According to DFT-r2SCAN, Si: the Si(001) surface with 2 P and 4 H added, structure 15ad6c has an energy from the start of -4.46 eV.
According to DFT-r2SCAN, Mg2Ni6B (Fm-3m) has a calculated band gap of 0.0 eV.
According to VASP (PBE, half hole), the −1%-strained NC–Si(NH)–O–Si–H dimer structure has a N 1s shift of -0.64 eV and a Si 2p shift of the left atom of 1.59 eV.
According to DFT-r2SCAN, rhombohedral MgNbF6 has a formation energy of -3.5 eV/atom.
According to our DFT code (LDA), NbC/AlN (11 ML)/GaN at −2.4% strain with In in plane 4 of the channel (remark: planes in order from the GaN) has a sheet density of 18.2 10¹²/cm², a mean barrier height of 2.28 eV, a least buckling of a nitride plane of 0.59 Å, a depth of the electron gas of 7.81 Å and a subband splitting of 1.20 eV.
According to DFT-PBE, the (001) surface of VMo (P4/nmm) has a work function of 3.7 eV.
According to DFT-r2SCAN, K6MgO4 (P63mc) has a volume of 18 Å³/atom.
At the DFT-r2SCAN level, B2 RuGa (Pm-3m) shows a formation energy of -0.3 eV/atom. Experimentally, it has a formation enthalpy of -70.8 kJ/mol (give or take 0.024, by direct synthesis calorimetry).
According to DFT-r2SCAN, Ba2Pd2Cd (Immm) has a calculated band gap of 0.0 eV.
According to DFT-PBE, KRhPb4 (P4/nbm) has a formation energy of -0.1 eV/atom.
According to Quantum ESPRESSO (PBE, charged gate), Br|Si3|H at +1% strain with 18×10¹² electrons per cm² has a Stark shift of the gap of 36 meV, a gate voltage of 1.26 V and a capacitance-equivalent thickness of 1.42 nm.
According to DFT-r2SCAN, lanthanum oxyselenide (La2O2Se) (P-3m1) has a density of 6.20 g/cm³, an energy above competing phases of -116 meV/atom and a cohesive energy of 6.61 eV/atom.
According to DFT-r2SCAN, RbNaO2 (P63/mmc) has a volume of 17 Å³/atom.
At the DFT-HSE06 level, RbKS (Pnma) shows a calculated band gap of 3.4 eV.
At the DFT-r2SCAN level, TlIF4 (P4/m) shows a density-of-states mass of the electrons of 3.62 mₑ, an electron mass in the lightest direction of 0.86 mₑ, an electron mass in the heaviest direction of 1.10 mₑ, an electrons' distance to the next band at their edge of 0.00 eV, a density-of-states mass of the holes of 7.45 mₑ and a hole mass in the lightest direction of 0.56 mₑ.
According to VASP (PBEsol with hybrid band edges), Li-doped CuBr (10^18 cm⁻³) grown at 150 °C with an anion share of 1 has a log10 of the holes per cm³ of 15.38, an acceptor level of 0.238 eV, a log10 of the compensating charge per cm³ of 18.91 and a supersaturation of -0.329 eV.
According to DFT-r2SCAN, the (112) surface of HfV2Ga4 (I4/mmm) has a surface energy of 1.8 J/m2.
According to DFT-r2SCAN, pyrochlore yttrium dititanate has a volume of 12 Å³/atom. As measured, it has a volume of 11.70 Å³/atom (293 K, diffraction).
According to DFT-PBE, AuNbS2 (P-6m2) has a volume of 19 Å³/atom.
At the VASP (PBEsol with hybrid band edges) level, Mg-doped GaP (10^17.05 cm⁻³) grown at 850 °C with an anion share of 0.55 shows a log10 of the holes per cm³ of 17.03, an acceptor level of 0.0392 eV, a log10 of the compensating charge per cm³ of 13.79 and a supersaturation of -0.345 eV.
At the r2SCAN+rVV10, against HSE06's band edges level, Ba-site K in Ba2SiSe4 (Pnma) shows a dopant acceptor level above the valence-band top of 0.59 eV and a defect's deepest level, from the nearer band edge of 0.59 eV.
According to DFT-HSE06, Zn3TeSe2 (P3m1) has a calculated least direct gap of 1.56 eV.
According to DFT-r2SCAN, scheelite-type rubidium pertechnetate has a formation energy of -1.8 eV/atom.
According to DFT-r2SCAN, Sr3B2N4 (Pm-3m) has a net magnetic moment of 0.0 μB/atom.